Computed values

Formula; Space group; System; Theory; Remark; Result; experiment
HfAlGe; Cmcm, no. 63; -1.5% equibiaxial strain in (001); PBEsol; -; "electronic density of states near the Fermi level (within about 0.2 eV) 0.432 states/eV per atom; E_strained − E_unstrained 4.055 meV atom⁻¹; ⟨σ∥⟩ (tension positive) -2.329 GPa"; -
BiSb₃S₃Te₃; Imm2, no. 44; -; PBEsol; -; formation energy from the elements -0.01 eV atom⁻¹; -
MnFe₅GeGa; Amm2, no. 38; under uniaxial strain of +1.5% in the [010] direction; MACE-MPA-0 (machine-learned potential); -; "E_strained − E_unstrained 1.368 meV atom⁻¹; longitudinal stress in uniaxial tension (+) or compression (−) 2.314 GPa"; -
C₄H₁₆Cl₄FeN₂; P2₁/c, no. 14; at a pressure of 1.5 GPa; r2SCAN+D3(BJ); -; "unit-cell edge length a 7.492 Å; b-axis lattice constant 10.74 Å; unit-cell parameter c 14.93 Å; calculated density 1.776 g/cm³; mean nearest-neighbour (NN) spacing 1.279 Å; smallest first-neighbour distance of iron 2.261 Å"; -
TiTa2Mo5; I4/mmm; +0.8% uniaxial strain along [110]; PBEsol; -; mean atomic volume 15.8 Å³/atom; -
NiAs-type NbS; -; under uniaxial strain of -3% in the [11̄00] direction; PBEsol; -; mean atomic volume 15.0 Å³/atom; unstrained NbS (P63/mmc): volume = 15.42 Å³/atom (diffraction)
V₂P; I4/mcm, no. 140; -; PET-OMAD-S (machine-learned potential); -; formation energy from the elements -0.78 eV atom⁻¹; -
MnPt7; I4/mmm; -; r2SCAN; -; "calculated density 19.43 g/cm³; mean nearest-neighbour (NN) spacing 2.755 Å; unit-cell edge length a 3.910 Å; unit-cell parameter c 15.88 Å; average of the 12 shortest interatomic distances from the Mn site 2.755 Å"; -
AlGaTa₂O₈; Cm, no. 8; -; r2SCAN; -; "calculated density 6.680 g/cm³; mean nearest-neighbour (NN) spacing 1.880 Å; unit-cell edge length a 12.32 Å; b-axis lattice constant 3.801 Å; unit-cell parameter c 6.539 Å; lattice parameter β (conventional cell) 107.7 °"; -
ZrSnS₂Se₂; P3m1, no. 156; +2.4% (0001) biaxial strain, out-of-plane dimension fixed; LDA; -; hole eff. mass (directional harmonic avg.) 0.653 m_e; -
Si₅Ge₄Sn; Imm2, no. 44; -; r2SCAN; doubtful: the gap is so narrow that the bands may be inverted; hole eff. mass (directional harmonic avg.) 0.152 m_e; -
Sr₃Pb₃N₂Bi₂; P3̄m1, no. 164; at a pressure of 1 GPa; B3LYP; doubtful; calculated minimum direct band gap 0.600 eV; -
C₄H₄Br₂; P1̄, no. 2; in the unit cell of C₄H₄I₂; GW (G0W0 from r2SCAN); -; calculated minimum direct band gap 5.948 eV; -
VSnTiS₆; Cm, no. 8; -; r2SCAN+D3(BJ); -; mean atomic volume 20.0 Å³/atom; -
TiVMoN3; P3m1; -; LDA; -; electronic density of states near the Fermi level (within about 0.2 eV) 0.492 states/eV per atom; -
Mn₅PtCo₆; Cmmm, no. 65; -; r2SCAN; -; formation energy from the elements -0.18 eV atom⁻¹; -
MgAg2SiSSe3; Cm; -; OFR2; -; formation energy from the elements -0.56 eV atom⁻¹; -
YScO₄; Cm, no. 8; +1% (001) biaxial strain, out-of-plane dimension fixed; rSCAN; -; electron effective mass m* 1.61 m_e; -
Ag₄TeSe₅; I4/m, no. 87; -; r2SCAN; -; "unit-cell edge length a 8.856 Å; unit-cell parameter c 5.572 Å; calculated density 7.249 g/cm³; mean nearest-neighbour (NN) spacing 2.743 Å"; -
Sn5S3Se2; Immm; -; PET-MAD-S 1.6 (machine-learned potential); -; mean atomic volume 25.8 Å³/atom; -
MnCo2Ge; Fm-3m; -2% biaxial strain in the (111) plane; PBEsol; -; "electronic density of states near the Fermi level (within about 0.2 eV) 0.309 states/eV per atom; mean Fermi velocity ⟨vF⟩ 5.134 10⁵ m/s; spin polarization around the Fermi energy 96.80 %; maximum atom-resolved spin moment 2.946 Bohr magnetons; E_strained − E_unstrained 13.76 meV atom⁻¹; ⟨σ∥⟩ (tension positive) -10.08 GPa"; unstrained MnCo2Ge (L21, Fm-3m): ordered moment = 3.6 μB (for Mn)
HfNbF₆; Fm3̄m, no. 225; -0.5% equibiaxial strain in (111); CHGNet 0.3.0 (machine-learned potential); -; mean atomic volume 19.1 Å³/atom; -
15R-SiC; R3m; -; r2SCAN+D4; -; electron effective mass m* 0.35 m_e; electron mass = 1 m_e (15R)
C₇H₆As₂; P2₁, no. 4; in the unit cell of C₇H₆P₂; DSH; -; calculated minimum direct band gap 3.600 eV; -
PtTe2; P-3m1; -1% biaxial strain in the (0001) plane; HSE06; -; "electronic density of states near the Fermi level (within about 0.2 eV) 0.294 states/eV per atom; mean Fermi velocity ⟨vF⟩ 5.383 10⁵ m/s; E_strained − E_unstrained 2.785 meV atom⁻¹; ⟨σ∥⟩ (tension positive) -1.626 GPa"; -
Cd8SeTe7; Pmm2; -; LDA; doubtful: it includes the strain energy of another functional's geometry; formation energy from the elements -0.36 eV atom⁻¹; -
Pb₃Cd₂Se₅; R3̄m, no. 166; under uniaxial strain of +2% in the [112̄0] direction; HSE06; -; "unit-cell parameter c 51.46 Å; calculated density 7.689 g/cm³; mean nearest-neighbour (NN) spacing 2.945 Å; smallest first-neighbour distance of selenium 2.841 Å; d_max from Se to its first coordination shell 3.069 Å; mean transverse strain ε_trans -0.634 %"; -
ZnGaAlS₄; I4̄, no. 82; at a pressure of 1 GPa; PBEsol; -; hole eff. mass (directional harmonic avg.) 0.487 m_e; -
Rb₂LiNiF₆; Fm3̄m, no. 225; ferromagnetic order; AM05; -; magnetic moment per atom 0.10 μ_B/atom; -
CdHg₃Mg₄S₂Se₆; Cm, no. 8; under uniaxial strain of +1% in the [010] direction; HSE06; -; calculated bandgap 1.17 eV; -
KInMo₂O₈; P3̄m1, no. 164; in the unit cell of RbInMo₂O₈; RS-DDH; -; calculated bandgap 7.34 eV; -
Ga₆As₃P₂Sb; Cm, no. 8; under uniaxial strain of +1% in the [001] direction; r2SCAN; -; "median of the optical transition energies 3.507 eV; E_strained − E_unstrained 0.794 meV atom⁻¹; longitudinal stress in uniaxial tension (+) or compression (−) 1.231 GPa"; -